| Compound | Symmetry | System | Theory | Remark | Result | experiment |
|---|---|---|---|---|---|---|
| AlSb (aluminum antimonide) | - | (110) facet, film thickness 13.1 Å | HSE06@PBE | - | CBM depth below vacuum 3.97 eV | electron affinity = 3.65 eV (single crystal, (110) face, photoelectric threshold minus gap) |
| SnO (stannous oxide) | Pmn21 | two-dimensional (2D) nanosheet, layer count 2 | PBE+D3(BJ) | - | average electron effective mass 0.51 m_0 | - |
| SnInAg6 | P4/mmm | Vac_In (q = 0) defect, supercell size: 32 atoms | RPBE | doubtful | average DOS within approximately ±0.4 eV of the Fermi level 0.293 states/eV per atom | - |
| CaF2-type cobalt disilicide(110) slab | - | film thickness 7.5 Å | PW91 | - | electron work function 5.00 eV | CoSi2 (Fm-3m): work function = 4.4 eV (approximate mid-value of reported values) |
| WMoN | P2/m | (110) surface, 9.9 Å film | GGA-PBE | - | ⟨dNN⟩ 2.107 Å; vertical distance between the film's topmost and bottommost nuclei 8.121 Å; shortest interatomic contact 2.052 Å | - |
| Ir3RhO8 | P2/m | Vac_O (q = 0) defect (site 2 of 4), supercell size: 24 atoms | GGA-PBE | - | mean radial shift ⟨Δr⟩ of the defect's first neighbours (negative if inward) -0.074 Å; largest atomic shift in the host crystal 0.086 Å | - |
| Ag2CuSn | P21/m | - | GGA-PBE | - | average DOS within approximately ±0.2 eV of the Fermi level 0.245 states/eV per atom | - |
| Ag3Ni(111) slab | Pm-3m | film thickness 9.0 Å | WC | doubtful | average DOS within approximately ±0.2 eV of the Fermi level 0.536 states/eV per atom | - |
| K5AuAs2 | P63/mmc | - | PET-OMAD-S (machine-learned potential) | - | atomic volume 33.6 Å³ per atom | volume = 34.15 Å³/atom (diffraction) |
| Heusler Co2MnSb(110) slab | Fm-3m | film thickness 4.2 Å | r2SCAN+rVV10 | doubtful: it includes the strain energy of another functional's geometry | surface energy σ 1.90 J/m2 | - |
| rh-indium(III) oxide(0001) slab | - | film thickness 9.8 Å | LDA | - | CBM depth below vacuum 5.57 eV | In2O3 (Ia-3): electron affinity = 4.5 eV |
| SrSO3 (strontium sulfite) | P21/m | - | LAK | - | computed band gap Eg 5.06 eV | - |
| NiPtGeSi | Pmn21 | - | MACE-MPA-0 (machine-learned potential) | - | formation enthalpy -0.48 eV/atom | - |
| BeCdHg2Zn4Se4Te4 | Fmm2 | - | GGA-PBE | doubtful | orientationally averaged effective hole mass (harmonic average) 0.154 m_0 | - |
| alpha-trimanganese tetraoxide | - | - | GGA-PBE | not the ground state | largest atomic spin magnetic moment 3.873 μ_B | ordered moment = 3.64 μB (hausmannite, for Mn, 4.7 K, octahedral B site) |
| RuRe(10-10) slab | P-3m1 | film thickness 9.5 Å | GGA-PBE | - | average DOS within approximately ±0.2 eV of the Fermi level 0.899 states/eV per atom | - |
| NiFeMn(110) slab | Pmmm | film thickness 6.0 Å | GGA-PBEsol | doubtful | electron work function 5.08 eV | - |
| InSbSeTe2 | R3m | two-dimensional (2D) nanosheet, 1L | LDA | doubtful | VBM depth below vacuum 5.49 eV | - |
| Ti2LaKO6(100) slab | I-42m | film thickness 8.2 Å | GGA-PBEsol | - | CBM depth below vacuum 3.78 eV | - |
| epsilon-indium monoselenide | - | two-dimensional (2D) nanosheet, 1L | PBE+D3(BJ) | - | cleavage energy Ecl 0.31 J/m2 | - |
| SnSeTe(11-20) slab | P3m1 | film thickness 6.2 Å | GGA-PBE | - | average DOS within approximately ±0.2 eV of the Fermi level 0.320 states/eV per atom | - |
| ZnCdS2 | P3m1 | - | GGA-PBEsol | - | computed largest energy gap near the Fermi level 1.227 eV; computed HOMO-LUMO energy gap ΔEHL 1.227 eV | - |
| Al2PAs | R3m | - | RPBE | - | orientationally averaged effective hole mass (harmonic average) 0.293 m_0 | - |
| SrAl2Si2 | P-3m1 | Ba substituting for Sr, 1 in 6 | SevenNet-0 (machine-learned potential) | - | substitution energy E_sub 0.02 eV | - |